| compound | space group | system | experiment | functional | remark | result |
|---|---|---|---|---|---|---|
| HfTiO2S2 | Cmmm | at 16 GPa | - | PBEsol | - | V/N 13.9 Å³ per atom |
| trigonal HfZr2O6 | P-3m1 | - | - | rSCAN | - | effective mass of electrons 0.93 m_e |
| trigonal Ga2AlN3 | P3m1 | +2.25% shear, axes [1-100] and [0001] | - | PBE | - | harmonic average of the effective mass of holes over crystal directions 0.450 m_e; E_strain 1.699 meV atom⁻¹; tangential stress 2.137 GPa |
| zinc-blende ZnS | - | under uniaxial strain of +1% in the [111] direction | unstrained ZnS (F-43m): highest zone-centre phonon 277 cm⁻¹ (Raman scattering at room temperature) | Stillinger-Weber (force field) | without LO-TO splitting | top zone-centre optical mode 474 cm^-1 |
| hexagonal Ti6BSi2 | P-62m | - | a = 6.801, c = 3.338 Å (diffraction) | PBE | - | a 6.789 Å; unit-cell parameter c 3.316 Å; calculated density 4.444 g/cm3; mean NN distance 2.503 Å |
| trigonal GeTaCSn | P3m1 | - | - | SevenNet-l3i5 (machine-learned potential) | - | bulk modulus B0 95 GPa |
| GaPO4 | I-4 | - | GaPO4 (P3121): volume 12.74 Å³/atom (293 K, diffraction) | BLYP | - | V/N 16.2 Å³ per atom |
| SiGe | P63/mmc | at 4 GPa | - | GFN1-xTB (tight binding) | - | V/N 17.9 Å³ per atom |
| tetragonal InAlN2 | P4/mmm | - | - | r²SCAN | - | V/N 10.7 Å³ per atom |
| trigonal ScGe2SbSe5 | P3m1 | - | - | LDA | without LO-TO splitting | top zone-centre optical mode 271 cm^-1 |
| trigonal Al4B4Sb5As3 | P3m1 | - | - | LDA | - | ΔEf 0.15 eV per atom |
| tetragonal FeTe | P4/nmm | - | ordered moment 2.3 μB (for Fe, approximate) | r²SCAN+rVV10 | - | electronic DOS in a window of about ±0.2 eV centered on the Fermi energy 0.553 states/eV per atom; average vF 3.815 10⁵ m/s; spin polarization P close to the Fermi level 18.67 %; max. atomic spin moment ms 2.686 Bohr magnetons |
| ScInAl2O6 | R3 | - | - | PBEsol | without LO-TO splitting | top zone-centre optical mode 686 cm^-1 |
| HgSiCS | P3m1 | - | - | PBEsol | - | V/N 15.7 Å³ per atom |
| NiAu4 | Im-3m | on the lattice of NiHg4 | - | WC | - | net spin moment 0.00 μ_B/atom |
| rhombohedral ScAlN2 | R-3m | - | - | AM05 | - | effective mass of electrons 0.35 m_e |
| monoclinic Sc6AlN7 | C2/m | - | - | r²SCAN+rVV10 | - | V/N 10.9 Å³ per atom |
| rhombohedral Nb4TiCN4 | R3m | pressurized to 7.5 GPa | - | PET-OMat-S (machine-learned potential) | - | V/N 10.6 Å³ per atom |
| rhombohedral Ga6PAs4Sb | R3 | - | - | PBE | - | calculated min. direct gap 0.147 eV |
| cubic TiPdAgIn | F-43m | pressurized to 4 GPa | - | PBE | - | N(EF) 0.516 states/eV per atom; average vF 3.477 10⁵ m/s |
| orthorhombic barium iron niobate | Amm2 | - | - | PBE | - | V/N 13.7 Å³ per atom |
| trigonal HfSnS4 | P-3m1 | pressurized to 0.5 GPa | - | LDA | - | effective mass of electrons 0.41 m_e |
| cubic MnHgPb | P-43m | - | - | PBE | - | V/N 24.5 Å³ per atom |
| hexagonal WMoSe4 | P-6m2 | - | Mo0.5W0.5Se2 (monolayer, P63/mmc): optical gap 1.57 eV (monolayer, 300 K, photoluminescence) | GFN1-xTB (tight binding) | - | calculated band-gap energy 1.10 eV |